Computed values

Compound; Space group; System; Theory; Remark; Result; lab value
ordered Cd0.6Hg0.4S0.8Te0.2; Imm2; ε_biax = +3% in the (100) plane; r²SCAN; -; "longest distance from Hg to its first shell of neighbours 2.829 Å; strain normal to the (100) plane -2.770 %"; -
ZrVSn; P4/nmm; -; HSE; -; density of states within about 0.2 eV of the Fermi level 0.361 states/eV per atom; -
ordered In0.25Ga0.5Al0.25As; C2/m; -; GGA-PBEsol; -; calculated band gap 0.00 eV; -
WRuCoIr; Pmmm; -; HSE; -; "density of states within about 0.2 eV of the Fermi level 0.295 states/eV per atom; mean Fermi velocity 6.414 10⁵ m/s"; -
LuFe2Si2; I4/mmm; -; SevenNet-l3i5 (machine-learned potential); -; lowest optical phonon at the zone centre (negative if imaginary) 120.2 cm⁻¹; -
Al2CO; I-42d; -; HSE; -; calculated band gap 2.85 eV; -
NbNi; Cmcm; -; HSE; -; "density of states within about 0.2 eV of the Fermi level 0.783 states/eV per atom; mean Fermi velocity 3.329 10⁵ m/s"; -
HfReSi; P-62m; -; BEEF-vdW; -; energy of formation -0.78 eV per atom; -
SiGeO4; C2/c; -; GGA-PBEsol; -; "highest zone-centre vibration of the computed cell 1101 cm⁻¹; energy of mixing from SiO2 and GeO2 in the C2/c structure 14.24 meV/atom"; -
ordered In1.5Al0.5NSb; Cm; -; optB88-vdW; doubtful: it includes the strain energy of another functional's geometry; energy of formation 0.08 eV per atom; -
PdAlF6; C2/m; -; r2SCAN+rVV10; -; lowest optical phonon at the zone centre (negative if imaginary) 98.43 cm⁻¹; -
L12 ZrPt3; Pm-3m; ε_biax = -0.75% in the (001) plane; r²SCAN; -; lowest optical phonon at the zone centre (negative if imaginary) 110.2 cm⁻¹; -
TaMo2S5Se; P3m1; -; rVV10; -; lowest optical phonon at the zone centre (negative if imaginary) 21.11 cm⁻¹; -
TiWS2Te2; P-6m2; under uniaxial strain of +1% in the [11-20] direction; HSE; -; largest spin moment on one atom 0.076 μB; -
InBi; P4/nmm; -; HSE; -; "density of states within about 0.2 eV of the Fermi level 0.213 states/eV per atom; mean Fermi velocity 7.225 10⁵ m/s"; -
AuGaO2; R-3m; at 20 GPa; HSE; -; volume 11.0 Å³ per atom; -
Pb2Zn3Se3Te2; R3m; -; vdW-DF-cx; -; mean electron mass 0.55 electron masses; -
XeBr2; I4/mmm; -; GLLB-SC; doubtful; mean electron mass 0.97 electron masses; -
ZrPd3Au2; Cmmm; -; BEEF-vdW; -; energy of formation -0.53 eV per atom; -
MgTa2O6; C2/m; -; SevenNet-l3i5 (machine-learned potential); -; bulk modulus 110 GPa; MgTa2O6 (P42/mnm): bulk modulus 205.8 GPa (powder, high-pressure synchrotron X-ray diffraction)
LiSiNO; Pmmn; -; MACE-MPA-0+D3(BJ) (machine-learned potential); -; "shear modulus (Hill average) 155.9 GPa; Young's modulus (Hill average) 361.1 GPa; Poisson's ratio (Hill average) 0.158; longitudinal speed of sound in a polycrystal 10.44 km/s; transverse speed of sound in a polycrystal 6.654 km/s; elastic Debye temperature 1104 K"; -
Ba2CdSeO6; Fm-3m; -; DFT-LDA; -; energy of formation -2.06 eV per atom; -
ordered Cd0.25Hg0.25Zn0.5Te; P-4m2; -; r2SCAN+D4; -; mean electron mass 0.07 electron masses; -
KAgCdS2; P2/c; -; vdW-DF3-opt2; doubtful: it includes the strain energy of another functional's geometry; energy of formation -0.73 eV per atom; -